DFT results

When Ga2AlP2As in P3m1 is calculated with GW (G₀W₀@PBE), the calculated E_gap is 1.70 eV.
When Ba1 Hf1 O6 Sn1 Sr1 in F-43m (+1.5% uniaxial strain along [110], other dimensions held) is calculated with GLLB-SC, the calculated E_gap is 6.78 eV.
When Al7 Co2 Cu3 Ru2 in P4mm (+2.4% biaxial strain in the (001) plane) is calculated with DFT-PBE, the calculated E_gap is 0.00 eV.
We ran HSE06+D3(BJ) on BeZnS2 in R3m (+3% biaxial strain in the (0001) plane) and found that its calculated E_gap is 4.09 eV.
We ran HSE06@PBE on CuAu-ordered AlGaN2 in P-4m2 (-1% biaxial strain in the (001) plane) and found that its calculated E_gap is 4.23 eV.
When a 2D sheet of Hf1 Nb1 Se6 Zr1 (-0.75% biaxial strain in its plane) is calculated with WC, the calculated E_gap is 0.00 eV.
We ran DFT-HSE06 on a 2D sheet of S1 Se1 Ti1 (on the lattice of ZrSSe) and found that its calculated E_gap is 1.02 eV.
We ran DFT-HSE06 on Al4 As1 Sb3 in P-43m and found that its calculated E_gap is 1.42 eV.
We ran optB86b-vdW+U on O4 Ta1 V1 in P-4m2 and found that its calculated E_gap is 1.39 eV.
In experiments on unstrained SrTiO3 (Pm-3m), the band gap is 3.2 eV (bulk). We ran DFT-HSE06 on cubic SrTiO3 in Pm-3m (-1% uniaxial strain along [110]) and found that its calculated E_gap is 3.33 eV.
When As4 In6 N1 P1 in Pmm2 is calculated with DFT-r2SCAN, the calculated E_gap is 0.00 eV.
We ran DFT-PBEsol on O6 Si2 Ti1 in C222 and found that its calculated E_gap is 4.21 eV.
When GeSi3 in C2/m (at 3 GPa) is calculated with GFN1-xTB (tight binding), the calculated E_gap is 0.28 eV.
As measured, Ta (Im-3m) at ambient pressure has a band gap of 0 eV (a metal, no gap). When body-centered cubic tantalum (at 8 GPa) is calculated with DFT-PBE, the calculated E_gap is 0.00 eV.
When Mo1 S4 W1 (alloy, P63/mmc) at ambient pressure is measured, the band gap is 1.4 eV (photoluminescence at ambient conditions). When Mo1 S4 W1 in P-6m2 (at 1 GPa) is calculated with GW (G₀W₀@LDA), the calculated E_gap is 1.15 eV.
When unstrained Si3N4 (P31c) is measured, the optical gap is 5.6 eV (powder, diffuse reflectance edge). We ran DFT-PBEsol on α-silicon nitride in P31c (-1% uniaxial strain along [1-100]) and found that its calculated E_gap is 4.59 eV.
When Al1 In1 S3 in P6₃/mmc (-0.5% uniaxial strain along [11-20]) is calculated with HSE06@PBE (remark: doubtful: the k-points may have missed a band edge, or a crossing of bands), the calculated E_gap is 2.18 eV.
We ran DFT-HSE06 on a 2D sheet of Ge1 S2 Sc2 Te2 and found that its calculated E_gap is 0.00 eV.
When tetragonal FeTe in P4/nmm is calculated with rSCAN, the calculated E_gap is 0.00 eV.
We ran HSEsol on Ba1 O6 Pb1 Sn1 Ti1 in F-43m (+1.2% uniaxial strain along [001]) and found that its calculated E_gap is 4.19 eV.
When Se5 Te1 in P2 is calculated with RPBE+D3, the calculated E_gap is 0.24 eV.
We ran DFT-PBE on Hf1 N6 Zr5 in C2/m (+1% biaxial strain in the (100) plane) and found that its calculated E_gap is 0.00 eV.
We ran LAK on Ga1 In3 Se3 Te1 in Cm and found that its calculated E_gap is 1.00 eV.
When titanium orthosilicate in C2 (-1% biaxial strain in the (010) plane) is calculated with optB88-vdW, the calculated E_gap is 3.53 eV.
When Fe1 Ni2 Rh1 in R-3m is calculated with DFT-PBEsol, the calculated E_gap is 0.00 eV.
When Cd2STe in P3m1 is calculated with PBE+rVV10L (remark: doubtful: the gap is so narrow that the bands may be crossed or inverted), the calculated E_gap is 0.07 eV.
When Pb6 S2 Se1 Te3 in P31m is calculated with DFT-HSE06, the calculated E_gap is 1.45 eV.
When Ge3 N8 Si3 in R3 (+1% biaxial strain in the (10-10) plane) is calculated with DFT-PBEsol, the calculated E_gap is 2.84 eV.
We ran HSE06@PBE on indium arsenate in P3₁21 and found that its calculated E_gap is 4.20 eV.
We ran HSE06@PBE on Ga5AlP4As2 in Cm and found that its calculated E_gap is 2.11 eV.
We ran GFN1-xTB (tight binding) on Nb1 S4 W1 in P-6m2 (-1.6% biaxial strain in the (0001) plane) and found that its calculated E_gap is 0.00 eV.
When O8 Si1 Sn2 Zr1 in P3m1 is calculated with DFT-r2SCAN, the calculated E_gap is 3.60 eV.